BaSrCa2Sb2O (space group I4mm, no. 107) by PBEsol0 => volume per atom 28.3 Å³/atom
K2V2Br5Cl (space group Amm2, no. 38), using the Rb2V2Br5Cl cell parameters by r²SCAN (remark: without LO-TO splitting) => maximum zone-center phonon frequency (no LO-TO splitting) 293 1/cm
MoBr6 (space group R-3) by DFT-LDA (remark: without LO-TO splitting) => maximum zone-center phonon frequency (no LO-TO splitting) 235 1/cm
SrAgZn2Ga (space group Imm2) by GGA-PBEsol => electronic density of states near the Fermi level (within about 0.2 eV) 0.495 states/eV per atom, G_Hill 18.56 GPa, VRH-averaged elastic modulus E 50.51 GPa, polarization-averaged intraband plasma energy 5.329 eV, ρ_0λ averaged over transport directions 13.34 10⁻¹⁶ Ω m², Poisson's ratio ν_H in the Hill approximation 0.361
HfTaCoNi (space group Amm2, no. 38) by GGA-PBEsol => volume per atom 14.7 Å³/atom
Hf2ScN (space group P63/mmc, no. 194), uniaxial strain ∥ [11-20]: +1.2% by r²SCAN => volume per atom 17.8 Å³/atom
Al2B4N5P (space group R3, no. 146) by N12 => directional harmonic mean hole mass ⟨1/m_h*⟩⁻¹ 1.208 mₑ
Hf2PtS5Se (space group P3m1, no. 156), uniaxial strain ∥ [1-100]: +1% by HSE06+D3(BJ) => computed minimum direct energy gap 1.912 eV, strain energy 1.009 meV per atom, uniaxial stress (tension positive) 1.601 GPa
Sc2ZnO4 (space group R3m), at 12 GPa by GGA-PBEsol => lowest q = 0 optical phonon frequency ν_opt (minus sign if imaginary) 87.25 1/cm
LaAg2 (space group I4/mmm, no. 139) by GGA-PBEsol => ρ_0λ averaged over transport directions 13.11 10⁻¹⁶ Ω m², in-plane ρ_0 × λ (⊥ c) 11.96 10⁻¹⁶ Ω m², ρλ figure of merit for c-axis transport 16.23 10⁻¹⁶ Ω m², Poisson's ratio ν_H in the Hill approximation 0.385
TiTaMo2 (space group F-43m, no. 216) by EAM (force field) => lowest q = 0 optical phonon frequency ν_opt (minus sign if imaginary) 172.6 1/cm
ordered Si0.5Ge0.125Sn0.375 (space group R3m, no. 160), (0001) plane strained biaxially by -1% by r²SCAN => out-of-plane strain normal to (0001) 0.483 %
rock-salt GaTe (space group Fm-3m, no. 225), (001) plane strained biaxially by +1.5% by PET-MAD-S 1.6 (machine-learned potential) => lowest q = 0 optical phonon frequency ν_opt (minus sign if imaginary) 32.13 1/cm
NiCu2Ag2 (space group Cm, no. 8) by r²SCAN => volume per atom 13.5 Å³/atom
LaLiSTe (space group R-3m, no. 166), (10-10) plane strained biaxially by -0.75% by r²SCAN => volume per atom 27.7 Å³/atom
ordered GaAs0.5P0.5 (space group P-4m2, no. 115), superlattice with 2/2 periodicity by HSE => computed E_g 2.04 eV; vs expt.: GaAs0.5P0.5 (alloy, F-43m): band gap 2.0 eV (300 K)